KMnS2(001) surface in C2/c, #15, 9.7 Å thick film / DFT (PBE) / work function Φ: 4.53 eV
In2AlAs3(010) surface in Imm2, #44, 18.9 Å thick film / WC / EA: 4.07 eV
Cd2SeTe in P-4m2 / DFT (PBEsol) / lattice constant a: 4.461 Å / cell length c: 6.273 Å
β-silicon nitride(0001) surface, 4.4 Å thick film / r²SCAN+D4 / EA: 4.30 eV; vs experiment: Si3N4 (amorphous): electron affinity = 2 eV
Ba3HfZr2O9 in P4/mmm, #123, Pb atom occupying a Ba lattice site (Pb(Ba)) (site 1 of 2), 1 out of 6 / HSE06@PBE / calculated widest band gap in the vicinity of the Fermi level: 5.112 eV / calculated energy of the lowest unoccupied state relative to the highest occupied state: 5.112 eV
HfNbCN in R3m, #160, neutral interstitial B atom (B(i)), 28 atoms per supercell, pure elements as reference / r2SCAN meta-GGA / defect formation energy: 3.78 eV
hexagonal molybdenum phosphide(11-20) surface, 11.2 Å thick film / DFT-LDA / calculated bandgap energy: 0.00 eV; vs experiment: bulk MoP (P-6m2): band gap = 0 eV (a metal, no gap)
Ge3Sc2Se3Te3 in P-1, #2, As atom occupying a Se lattice site (As(Se)) (6-fold site), 1 out of 9 / DFT (PBEsol) / calculated energy of the lowest unoccupied state relative to the highest occupied state: 0.000 eV
Ni4GeSi3 in Pm, #6, neutral Si-on-Ge antisite (Si(Ge)), 32-atom supercell / DFT (PBE) / mean outward displacement of first-shell atoms from the defect site: -0.045 Å / maximum atomic displacement in the host lattice: 0.064 Å
TiNbSi4 in F222, #22 / DFT-LDA / mean density of states in a window of roughly ±0.4 eV centred on E_F: 0.273 states/eV per atom
InGaSbAs in P3m1, #156, neutral missing In atom (v(In)), 36 atoms per supercell, pure elements as reference / MACE-MPA-0 (machine-learned potential) / defect formation energy: 1.67 eV
Si2CGe in R3m, #160, Al atom occupying a Si lattice site (Al(Si)) (next to 1 Ge and 3 Si), 1 out of 14 / r2SCAN meta-GGA / lattice constant a: 3.511 Å / cell length c: 17.86 Å / mean dopant-site bond length (CN = 4): 2.340 Å / ΔV/V (per-atom volumes): 0.200 %
Li2AgCl3(010) surface in Immm, #71, 5.2 Å thick film / DFT (PBEsol) / VBM depth below vacuum: 6.00 eV
rutile VO2 in P42/mnm, neutral B interstitial, 24-atom cell / DFT (PBE) / mean density of states in a window of roughly ±0.4 eV centred on E_F: 0.379 states/eV per atom / spin polarization near E_F: 82.78 % / total magnetization of the cell: 11 Bohr magnetons / maximum local spin moment: 1.411 Bohr magnetons
Mg8S6SeTe in Cm, #8 / SevenNet-l3i5+D3(BJ) (machine-learned potential) / atomic volume: 23.8 Å³/atom
lanthanum lutetium oxide in P3m1, #156, Hf atom occupying a Lu lattice site (Hf(Lu)), 1 out of 6 / MACE-MPA-0 (machine-learned potential) / substitution energy E_sub: 0.54 eV
BiTe in P-3m1 / PBE+D3(BJ) / lattice constant a: 4.425 Å / cell length c: 23.83 Å; vs experiment: a = 6.47 Å (298 K)
AuInSn in R-3m, (11-20) surface, 7.0 Å film / DFT (PBEsol) / specific surface energy: 0.64 J m⁻²
NaCl-type yttrium monoselenide(001) surface, 8.5 Å thick film / optB86b-vdW / mean density of states in a window of roughly ±0.2 eV centred on E_F: 0.406 states/eV per atom
Ti6CN5 in C2/m / SevenNet-0 (machine-learned potential) / frequency of the lowest Γ-point optical mode (negative values denote imaginary frequencies): 152.2 cm-1
NbWS2Se2 in P3m1, #156, neutral missing W atom (v(W)), 24-atom supercell / optB88-vdW / mean density of states in a window of roughly ±0.4 eV centred on E_F: 0.670 states/eV per atom
ScInN2 in P3m1, #156 / DFT (PBEsol) / bulk modulus B: 140 GPa
W4S7Se in P3m1, #156, Cl atom occupying a Se lattice site (Cl(Se)), 1 out of 4 / PBE0 (remark: doubtful) / total magnetization of the cell: 0.500 Bohr magnetons / maximum local spin moment: 0.073 Bohr magnetons
lanthanum copper oxytelluride(100) surface in P4/nmm, #129, 8.3 Å thick film / DFT (PBEsol) / EA: 2.02 eV
Cs2Rb2Cl3Br in Pmm2, under +0.8% of biaxial strain in the (100) plane ({110} on the underlying tetragonal axes) / HSE06@PBE / calculated widest band gap in the vicinity of the Fermi level: 5.722 eV / calculated energy of the lowest unoccupied state relative to the highest occupied state: 5.722 eV
Hf2CN in P2/m, #10 / r2SCAN meta-GGA / lattice constant a: 5.600 Å / lattice parameter b: 3.238 Å / cell length c: 7.922 Å
Ti2CN in P4/mmm, (110) surface, 12.9 Å film / DFT (PBE) / work function Φ: 3.53 eV
KGaF4 in I-4m2, Zn substituting for Ga, 1 in 5 / r²SCAN+D3(BJ) / total magnetization of the cell: 1 Bohr magnetons / maximum local spin moment: 0.249 Bohr magnetons
alpha-quartz GeO2 in P3221, (0001) surface, 9.6 Å film / optB88-vdW / specific surface energy: 1.06 J m⁻²
C54 TiGe2 in Fddd, (001) surface, 6.6 Å film / r2SCAN meta-GGA / work function Φ: 4.17 eV
WMo2(010) surface in Fmmm, #69, 11.1 Å thick film / CHGNet 0.3.0 (machine-learned potential) / specific surface energy: 2.05 J m⁻²
OsPt4(10-11) surface in R-3m, #166, 9.5 Å thick film / r2SCAN meta-GGA (remark: doubtful: it includes the strain energy of another functional's geometry) / specific surface energy: 2.16 J m⁻²